DFT results

We ran HISS on rhombohedral BiFeO3 [R3c] and found that its theoretical widest gap near the Fermi level is 4.312 eV, its theoretical gap between filled and empty levels is 4.312 eV and its largest spin moment on one atom is 4.137 μB. When it is measured, the ordered moment is 3.8 μB (for Fe, approximate).
We ran BEEF-vdW on neutral Ga_i in Ga3In2N5 [#119] (simulation box of 50 atoms) (remark: doubtful) and found that its theoretical widest gap near the Fermi level is 0.396 eV. In the lab, Ga3In2N5 (alloy, P63mc) shows a band gap of 2.05 eV (film, optical transmission).
We ran r2SCAN+rVV10 on In_Ga in orthorhombic lanthanum gallate [#62] (1/8 substitution) and found that its theoretical widest gap near the Fermi level is 4.245 eV and its theoretical gap between filled and empty levels is 4.245 eV. When undoped LaGaO3 (orthorhombic perovskite, Pnma) is measured, the band gap is 4.4 eV.
When K2H2AlOF5 [#63] is calculated with evGW0@r2SCAN, the theoretical widest gap near the Fermi level is 10.69 eV and the theoretical gap between filled and empty levels is 10.69 eV.